Benchmark for Co2TlSe2 (I4/mmm)

Volume
- calculated, SevenNet-l3i5 (machine-learned potential): 20.49 Å³/atom
- calculated, DFT-PBEsol: 18.84 Å³/atom
- lab: 19.73 Å³/atom (diffraction)

Lattice constant a
- calculated, DFT-PBEsol: 3.774 Å
- lab: 3.831 Å (diffraction)
- lab: 3.847 Å (X-ray diffraction)

Lattice constant c
- calculated, DFT-PBEsol: 13.2 Å
- lab: 13.54 Å (X-ray diffraction)